SrBF$_{4}$I [F$\bar{4}$3m, no. 216] by PET-MAD-S 1.6 (machine-learned potential) (remark: without LO-TO splitting) -> ω$_{max}$(Γ) 1007 cm⁻¹
FeAlNi$_{2}$ [P4/mmm, no. 123], +3% uniaxial strain along [001] by PBE -> net spin moment 0.84 μ_B/atom
GeZnSSe [P$\bar{6}$m2, no. 187], on the lattice of SnZnSSe by rev-vdW-DF2 -> average nearest-neighbor distance 2.453 angstrom, avg. NN distance at the Ge site (3 neighbors) 2.566 angstrom
Ti4SSe5Te2 [Pm] by PBE+D3(BJ) -> avg. NN distance at the Ti site (6 neighbors) 2.599 angstrom
ordered Cd$_{0.5}$Zn$_{0.5}$S [P3m1, no. 156] by HSE06+D3(BJ) -> calculated band gap 2.58 eV
Ta2GaC MAX phase [P63/mmc], +0.5% uniaxial strain along [0001] by PET-MAD-S 1.6 (machine-learned potential) -> V/N 14.2 A^3/atom
ordered Sn$_{0.25}$Si$_{0.75}$O$_{2}$ [C2, no. 5] by r²SCAN (remark: doubtful: it includes the strain energy of another functional's geometry) -> formation energy -2.65 eV atom⁻¹
ThGe2 [I41/amd], -0.75% biaxial strain in the (001) plane by r²SCAN -> calculated band gap 0.00 eV
WSSe [P$\bar{3}$m1, no. 164], -1.2% uniaxial strain along [1-100] by GFN1-xTB (tight binding) -> strain energy 1.575 meV/atom, axial stress under uniaxial loading (tensile positive) -2.357 GPa
α-tellurium dioxide, +1.6% biaxial strain in the (001) plane by PET-OMat-S (machine-learned potential) -> V/N 16.2 A^3/atom [expt.: unstrained TeO2 (P41212): volume = 14.66 Å³/atom (diffraction)]
ReMoC$_{2}$Te$_{2}$ [P2/m, no. 10] by SevenNet-l3i5 (machine-learned potential) (remark: doubtful: it relaxed to a cell whose proportions differ from the given one's by over 8%) -> bulk modulus B 156 GPa
body-centered cubic vanadium by EAM (force field) -> V/N 13.9 A^3/atom [expt.: volume = 13.72 Å³/atom (diffraction)]
AlInO$_{3}$ [Cc, no. 9] by BLYP -> V/N 15.9 A^3/atom
VBiCa$_{3}$O$_{7}$ [I4mm, no. 107] by rSCAN (remark: doubtful: it includes the strain energy of another functional's geometry) -> formation energy -2.44 eV atom⁻¹
ordered Ba$_{0.5}$Ca$_{0.5}$Al$_{4}$ [Cmmm, no. 65] by MACE-MPA-0 (machine-learned potential) -> V/N 22.4 A^3/atom
InGaAl4N6 [Cm] by PET-MAD-S 1.6 (machine-learned potential) -> bulk modulus B 191 GPa
ordered Ga$_{0.25}$Al$_{0.75}$As [Amm2, no. 38], +2.4% biaxial strain in the (100) plane, other dimensions held by GFN1-xTB (tight binding) (remark: without LO-TO splitting) -> ω$_{max}$(Γ) 323 cm⁻¹
ordered Ba$_{0.5}$Sr$_{0.5}$Zr$_{0.5}$Ti$_{0.5}$O$_{3}$ [F$\bar{4}$3m, no. 216] by MACE-MPA-0 (machine-learned potential) -> formation energy -3.31 eV atom⁻¹
ordered MoSe$_{1.5}$Te$_{0.5}$ [P3m1, no. 156], -1.5% uniaxial strain along [11-20], other dimensions held by PBE+D3(BJ) -> lowest zone-center optical phonon frequency (negative if imaginary) 31.22 cm⁻¹
VAsH [P3m1], on the lattice of VAsF by PBE+D2 -> electronic DOS in a window of about ±0.2 eV centered on the Fermi energy 0.452 states/eV per atom
ZrNbGe$_{2}$O$_{8}$ [I$\bar{4}$m2, no. 119] by MACE-MPA-0 (machine-learned potential) (remark: without LO-TO splitting) -> ω$_{max}$(Γ) 820 cm⁻¹
MoW$_{2}$Si$_{6}$ [C2/m, no. 12], +2.4% uniaxial strain along [001], other dimensions held by PBE -> strain energy 9.401 meV/atom, axial stress under uniaxial loading (tensile positive) 9.124 GPa
Ga$_{5}$InP$_{6}$ [Cm, no. 8] by PBE -> lattice parameter a 20.47 angstrom, b 3.931 angstrom, lattice parameter c 6.477 angstrom, density 4.137 g/cc, average nearest-neighbor distance 2.393 angstrom, cell angle beta (conventional cell) 90.00 °
WNbS$_{3}$Te [Pmm2, no. 25], +1.6% uniaxial strain along [001] by PBE+D3(BJ) -> d$_{max}$ from Te to its first coordination shell 2.782 angstrom, average strain perpendicular to the loading direction -0.437 %